Task: estimate the GGA-PBE result for Mg2Cd3HgTe6 (space group Cm).
Answer: m_h* (harmonic average over directions) 0.206 mₑ

Task: estimate the SCAN result for LaPtNiSi2 (space group I4mm).
Answer: calculated electronic band gap 0.00 eV

Q: What does GFN1-xTB (tight binding) give for ordered Si0.25Ge0.75 (space group P-4m2) (under biaxial strain of -3% in the (001) plane)?
A: The V/N is 23.0 A^3/atom.

Task: estimate the GGA-PBE result for hafnium germanate (HfGeO4) (space group Pmmn).
Answer: mean nearest-neighbour (NN) spacing 1.933 Å and ⟨d_NN⟩ (Ge site, 4-fold coordination) 1.919 Å

Task: estimate the optB88-vdW result for In5Bi3 (space group I4/mcm) (-3% uniaxial deformation along [110], cell otherwise fixed).
Answer: electronic DOS in a window of about ±0.4 eV centered on the Fermi energy 0.456 states/eV per atom

Q: What does r2SCAN meta-GGA give for ZrTiPd2Si4 (space group Pm) (-2% biaxial strain in the (100) plane)?
A: The V/N is 15.5 A^3/atom.

Q: What does vdW-DF-cx give for V2HfCN2 (space group P3m1)?
A: The electronic DOS in a window of about ±0.2 eV centered on the Fermi energy is 0.594 states/eV per atom.

Task: estimate the SevenNet-l3i5 (machine-learned potential) result for AlNO4 (space group P6_3mc).
Answer: V/N 15.3 A^3/atom

Q: What does GGA-PBEsol give for ordered Ge0.125Si0.875 (space group R3) (under biaxial strain of +1.6% in the (0001) plane)?
A: The calculated electronic band gap is 0.00 eV.

Task: estimate the GGA-PBE result for Hf2NbTi3C6 (space group C2/m).
Answer: V/N 11.2 A^3/atom

Task: estimate the GGA-PBEsol result for WSSe (space group P-6m2) (P-6m2 atomic arrangement with 35% mixed pairs) (remark: doubtful: it includes the strain energy of another functional's geometry).
Answer: formation energy -0.75 eV/atom

Q: What does GGA-PBE give for ordered In1.5Ga0.5AsBi (space group P-4m2) (remark: doubtful)?
A: The Voigt–Reuss–Hill shear modulus is 14.41 GPa, the Hill-averaged Young's modulus is 38.54 GPa, the C11 is 54.23 GPa, the C12 is 34.36 GPa, the C13 is 30.26 GPa and the C33 is 57.34 GPa.

Task: estimate the GGA-PBEsol result for MoFeP (space group Pnma) (+0.5% uniaxial strain along [001]).
Answer: calculated electronic band gap 0.00 eV

Q: What does GGA-PBEsol give for nickel orthotitanate (Ni2TiO4) (space group Fd-3m) (pressurized to 10 GPa)?
A: The max. atomic spin moment m_s is 1.479 μB.

Q: What does GGA-PBE give for Na2Ti2Sb2O (space group I4/mmm) (under biaxial strain of -2.4% in the (001) plane)?
A: The perpendicular strain ε_⊥ along the (001) normal is 2.778 %.

Q: What does GGA-PBEsol give for ScBi2AlO6 (space group R-3)?
A: The m_h* (harmonic average over directions) is 1.305 mₑ, the Voigt–Reuss–Hill shear modulus is 77.99 GPa, the Hill-averaged Young's modulus is 194.2 GPa, the C11 is 261.1 GPa and the C12 is 96.75 GPa.

Task: estimate the GGA-PBEsol result for an atomically thin sheet of MnFeSSe (in-plane uniaxial ε = +2.4%, ⊥ shortest lattice translation, other dimensions kept constant) (remark: doubtful).
Answer: calculated electronic band gap 0.00 eV

Q: What does AM05 give for rorisite (CaFCl) (under biaxial strain of +2.4% in the (100) plane)?
A: The calculated min. direct gap is 5.708 eV.

Q: What does SevenNet-0 (machine-learned potential) give for BaTiTe2H2 (space group Pmm2) (under biaxial strain of +1.5% in the (100) plane)?
A: The lowest optical phonon frequency at Γ (imaginary shown as negative) is -104.5 cm^-1.

Task: estimate the MACE-MPA-0 (machine-learned potential) result for vacancy-ordered double perovskite cesium hexaiodotellurate.
Answer: Voigt–Reuss–Hill shear modulus 3.52 GPa, Hill-averaged Young's modulus 9.14 GPa, C11 10.78 GPa, C12 6.02 GPa and C44 4.57 GPa

Task: estimate the GGA-PBE result for Li4AgInSn2 (space group R-3m) (+1.5% uniaxial deformation along [11-20], cell otherwise fixed).
Answer: calculated electronic band gap 0.00 eV

Task: estimate the GW (G₀W₀@PBE) result for rock-salt LiCl (space group Fm-3m) (+1.6% uniaxial strain along [001], other dimensions held).
Answer: calculated electronic band gap 8.95 eV
When unstrained LiCl (Fm-3m) is measured, the band gap is 9.4 eV.

Task: estimate the PBE0 result for arsenic(III) iodide (AsI3) (space group R-3) (pressurized to 0.5 GPa).
Answer: calculated min. direct gap 3.417 eV

Task: estimate the PBE+D3(BJ) result for ordered GaSe0.5S0.5 (space group P-6m2) (-2.4% [1-100] uniaxial strain).
Answer: m_h* (harmonic average over directions) 0.309 mₑ, E_strain 4.090 meV/atom and applied uniaxial stress (σ > 0 for tension) -2.285 GPa